First-principles data

With DFT-r2SCAN, we obtain for HoRh6Sb4 [P-6m2] a volume per atom of 18 Å³ per atom.
With DFT-r2SCAN, we obtain for TmTaGe [P4/nmm] a volume per atom of 20 Å³ per atom.
Calculations on Al6Fe [#63] with revTPSS yield a volume per atom of 15 Å³ per atom.
With r2SCAN+rVV10, we obtain for CsF3OV [#55] a volume per atom of 17 Å³ per atom. As measured, it has a volume of 17.16 Å³/atom (150 K, diffraction).
With DFT-r2SCAN, we obtain for AuCaCd [#62] a volume per atom of 24 Å³ per atom.
Calculations on Al2GeTe [#26] with r2SCAN+rVV10 yield a volume per atom of 26 Å³ per atom.
With DFT-HSE06, we obtain for Al2O11Te4 [#14] a volume per atom of 14 Å³ per atom.
With r2SCAN+rVV10, we obtain for Ba3Ge2Se7 [#14] a volume per atom of 30 Å³ per atom.
Calculations on AcAlPt [#198] with DFT-r2SCAN yield a volume per atom of 26 Å³ per atom.
With vdW-DF3-opt2, we obtain for HfHgS2 [#10] a volume per atom of 25 Å³ per atom.
Calculations on Ag3Sn4Se8 [C2/m] with r2SCAN+rVV10 yield a volume per atom of 24 Å³ per atom.
With r2SCAN+D4, we obtain for ErPSe4 [#2] a volume per atom of 27 Å³ per atom.
Calculations on Nb3Tc [#123] with DFT-r2SCAN yield a volume per atom of 17 Å³ per atom.
With r2SCAN+rVV10, we obtain for InSbTe3 [#62] a volume per atom of 35 Å³ per atom.
With DFT-r2SCAN, we obtain for LiCa3SbO6 [R-3c] a volume per atom of 13 Å³ per atom.
Calculations on orthorhombic antiperovskite Ba3GeO with r2SCAN+rVV10 yield a volume per atom of 31 Å³ per atom.
Calculations on Zr4MoC5 [R3m] (no spin) with DFT-r2SCAN yield a volume per atom of 12 Å³ per atom.
With r2SCAN+rVV10, we obtain for NaCl-type HgSe (treated as non-magnetic) a volume per atom of 23 Å³ per atom. When HgSe (F-43m) is measured, the volume is 27.98 Å³/atom (diffraction).
Calculations on ZnIn7Ga24N32 [P-43m] with r2SCANh yield a volume per atom of 12 Å³ per atom.
Calculations on BiSbTe3 [#160] with optB86b-vdW yield a volume per atom of 34 Å³ per atom.
Calculations on MnO3Zn [#161] with DFT-r2SCAN yield a volume per atom of 9 Å³ per atom.
With r2SCAN+rVV10, we obtain for In5LiS8 [#111] a volume per atom of 25 Å³ per atom.
Calculations on MgGa(HAsO4)(AsO4)·2H2O [#4] with r2SCAN+rVV10 yield a volume per atom of 10 Å³ per atom.
Calculations on α-Si4Zr5 with DFT-r2SCAN yield a volume per atom of 18 Å³ per atom.
Calculations on HgMg3S4 [#215] with r2SCAN+rVV10 yield a volume per atom of 23 Å³ per atom.
With optB86b-vdW, we obtain for TbGaI [P-3m1] a volume per atom of 29 Å³ per atom.
Calculations on Fe31Ge [#225] with DFT-r2SCAN yield a volume per atom of 12 Å³ per atom.
Calculations on CuAsTe [Pnma] with r2SCAN+rVV10 yield a volume per atom of 24 Å³ per atom.
Calculations on Bi2Sr [#11] with DFT-r2SCAN yield a volume per atom of 35 Å³ per atom.
Calculations on BFeW [#62] with DFT-r2SCAN yield a volume per atom of 10 Å³ per atom.
Calculations on Sr16GaRh7Ta8O48 [I4/m] with r2SCANh yield a volume per atom of 12 Å³ per atom.
Calculations on GaNdZn [#186] with DFT-r2SCAN yield a volume per atom of 22 Å³ per atom.